First-principles data

compound & space group & case & functional & remark & formation energy [eV per atom] & experimental value \\
\hline
V$_{2}$N & No. 141 & - & vdW-DF2 & - & -0.90 & V2N (P-31m): formation enthalpy -264.5 kJ/mol, or -0.9138 eV/atom (298 K) \\
NaSbSeTe & R3m & - & SCAN & doubtful: it includes the strain energy of another functional's geometry & -0.59 & - \\
ZrCl4 & P2/c & - & PBE+D3(BJ) & - & -1.92 & formation enthalpy -234.17 kcal/mol (298 K, chlorination calorimetry) \\
NiSi & No. 59 & - & DFT-LDA & doubtful: it includes the strain energy of another functional's geometry & -0.54 & NiSi (Pnma): formation enthalpy -89.6 kJ/mol (298 K) \\
Al$_{4}$HfZrC$_{5}$ & No. 160 & - & GGA-PBEsol & - & -0.42 & - \\
Cs$_{2}$KRbS$_{6}$ & No. 8 & - & GGA-PBEsol & - & -0.86 & - \\
tetragonal SnP & - & - & GGA-PBE & - & -0.02 & - \\
Cd$_{4}$Te$_{3}$Se & No. 215 & - & GGA-PBE & - & -0.49 & - \\
VCoSi & No. 216 & - & GGA-PBE & - & -0.56 & - \\
KYF$_{2}$I$_{2}$ & No. 160 & - & PET-MAD-S 1.6+D3(BJ) (machine-learned potential) & - & -2.74 & - \\
CsSnIBr$_{2}$ perovskite & No. 123 & - & PET-OMat-S (machine-learned potential) & - & -1.27 & - \\
HfSn$_{2}$SSe$_{5}$ & No. 8 & - & PBE+D3(BJ) & - & -0.68 & - \\
HfPtS$_{2}$Te$_{2}$ & No. 6 & two-dimensional crystal, number of layers: 1 & SevenNet-l3i5 (machine-learned potential) & doubtful: it includes the strain energy of another functional's geometry & -0.74 & - \\
Cs$_{3}$KPb$_{2}$O$_{6}$ & No. 6 & - & PBE+D3 & doubtful: it includes the strain energy of another functional's geometry & -1.27 & - \\
CdO6Ti2Zn & R3, No. 146 & - & SevenNet-0 (machine-learned potential) & - & -2.36 & - \\
rutile HfO$_{2}$ & - & - & PW91 & doubtful: it includes the strain energy of another functional's geometry & -3.51 & HfO2 (monoclinic, P21/c): formation enthalpy -1113 kJ/mol, or -3.8457 eV/atom (298 K) \\
Ge$_{3}$Si$_{3}$N$_{8}$ & No. 6 & - & PBE+D2 & doubtful: it includes the strain energy of another functional's geometry & -0.65 & - \\
Ni$_{2}$GaBi & No. 31 & - & MACE-MPA-0 (machine-learned potential) & - & -0.13 & - \\
orthorhombic SnSe & No. 62 & two-dimensional crystal, number of layers: 1 & r2SCAN+rVV10 & doubtful: it includes the strain energy of another functional's geometry & -0.32 & - \\
Sn$_{3}$Ge$_{3}$C$_{2}$ & No. 160 & - & GGA-PBE & doubtful: it includes the strain energy of another functional's geometry & 0.63 & - \\
Mo4ReS10 & Cm & sheet, 1-layer slab & PBE+D3(BJ) & - & -0.79 & - \\
Nb3Au2 & I4/mmm & - & PET-MAD-S 1.6 (machine-learned potential) & - & -0.18 & - \\
β-Si3N4 & P63/m & - & GGA-PBEsol & doubtful: it includes the strain energy of another functional's geometry & -1.26 & formation enthalpy -828 kJ/mol (powder, 298.15 K, fluorine combustion calorimetry) \\
SrPtAs & No. 194 & - & revPBE & doubtful: it includes the strain energy of another functional's geometry & -1.02 & - \\
TeSe$_{8}$ & No. 1 & - & GGA-PBE & - & 0.00 & - \\
Sc$_{3}$AlIn$_{2}$N$_{6}$ & No. 8 & - & vdW-DF-cx & doubtful: it includes the strain energy of another functional's geometry & -1.39 & - \\
CoPdNi6Ge4Si4 & Cm & - & GGA-PBE & - & -0.40 & - \\
In$_{2}$Al$_{3}$P$_{5}$ & No. 44 & - & r²SCAN & doubtful: it includes the strain energy of another functional's geometry & -0.59 & - \\
HfS2 & P63mc & sheet, 1 layer & GGA-PBE & doubtful: it includes the strain energy of another functional's geometry & -1.65 & - \\
Cs$_{2}$PbCdCl$_{6}$ & No. 123 & - & TPSS & doubtful: it includes the strain energy of another functional's geometry & -1.53 & - \\
Sr4SeS3 & Pm-3m & - & GGA-PBE & - & -2.12 & - \\
CoPtSi$_{2}$ & No. 26 & - & r²SCAN & - & -0.59 & - \\